Simulation summary

baddeleyite (ZrO2), (010) facet, 7.8 Å film / PBEsol / calculated band gap: 2.14 eV [observed: bulk ZrO2 (P21/c): band gap = 5.5 eV]
(100)-oriented GeSc2Te4 surface (I-4m2), 14.6 Å film / HSE06 / calculated band gap: 1.08 eV
InGaSSe (R3m) / rev-vdW-DF2 / calculated band gap: 0.62 eV
HfSTe (C2/m), 2D form, 2 layers / PBE+D3(BJ) / calculated band gap: 0.00 eV
(010)-oriented Sn2GeSeTe2 surface (P21/m), 6.5 Å film / PBE / calculated band gap: 0.60 eV
LiF / GW (G0W0@PBE) / calculated band gap: 13.16 eV [observed: band gap = 13.7 eV (single crystal, direct)]
HfVS4 (P2/c), 2D form, 1 layer / r2SCAN+rVV10 / calculated band gap: 0.00 eV
GaTe (R3m), 2D form, 3 layers / r2SCAN+D3(BJ) / calculated band gap: 1.02 eV [observed: GaTe (C2/m): band gap = 1.67 eV (nanostructure, 4 layers, room-temperature photoluminescence peak)]